Simulation summary

TiCr2Ir3 (C2/m) by r2SCAN → volume 14.1 A^3/atom
MgSc3GeN5 (P-1, triclinic) by r2SCAN → volume 11.1 A^3/atom
MgOs2O6 (Pbcn, orthorhombic) by r2SCAN → volume 10.9 A^3/atom
SrCuS2O6 (P-1, triclinic) by HSE06 → volume 14.2 A^3/atom
ScRh3O6 (P21/c) by r2SCAN → volume 10.8 A^3/atom
Mg2IrO4 (C2/m, monoclinic) by r2SCAN → volume 10.0 A^3/atom
Ba3Mn2O8 (R-3m, rhombohedral) by r2SCAN+U → volume 15.6 A^3/atom; vs measured: volume = 15.53 Å³/atom (295 K, diffraction)
Sr3PtN2S2 (Cm) by r2SCAN → volume 25.8 A^3/atom
Ba9B60O20 (C2, monoclinic) by r2SCAN → volume 9.9 A^3/atom
Ti4O (Cmce, orthorhombic) by r2SCAN → volume 14.4 A^3/atom
AgZn2InS4 (P-3m1, trigonal) by r2SCAN+rVV10 → volume 20.4 A^3/atom
BiNi4O8 (R-3m, rhombohedral) by r2SCAN → volume 12.2 A^3/atom
RuSbTe4 (P21/c, monoclinic) by r2SCAN+rVV10 → volume 27.4 A^3/atom
RbKBa5MgFe4W2O19 (P3m1, trigonal) by r2SCAN → volume 14.9 A^3/atom
NiSc2Se5 (Cm) by r2SCAN+rVV10 → volume 21.5 A^3/atom
Co7Ge (Im-3m, cubic) by r2SCAN → volume 11.3 A^3/atom
GeSbSe4 (P-1, triclinic) by r2SCAN+rVV10 → volume 29.1 A^3/atom
Mo4NH2 (Pbam, orthorhombic) by r2SCAN → volume 10.2 A^3/atom
La5RuTl2 (Pbam, orthorhombic) by r2SCAN → volume 32.0 A^3/atom
Mo3Ge2 (Pnma, orthorhombic) by r2SCAN → volume 15.8 A^3/atom
ordered ZrI1.5Br0.5 (Pmn21, orthorhombic) by r2SCAN+rVV10 → volume 30.8 A^3/atom
Al4As2Se3 (Cc, monoclinic) by r2SCAN+rVV10 → volume 23.9 A^3/atom
LuGa4 (I4/mmm, tetragonal) by r2SCAN → volume 18.5 A^3/atom
La2CuAlO6 (P21/c, monoclinic) by r2SCAN+U → volume 11.7 A^3/atom